{"compound": "silicon dioxide (SiO2)", "space_group": "C2221", "system": "+2% biaxial strain parallel to (001), zero out-of-plane strain", "experiment": "unstrained SiO2 (P42/mnm): optical gap 8.75 eV (single crystal, 290 K, optical absorption threshold)", "method": "WC", "calculated smallest direct gap [eV]": 5.757}
{"compound": "NiCoLiF6", "space_group": "P42nm", "method": "DFT-r2SCAN", "largest single-site spin moment (m_max) [Bohr magnetons]": 3.200}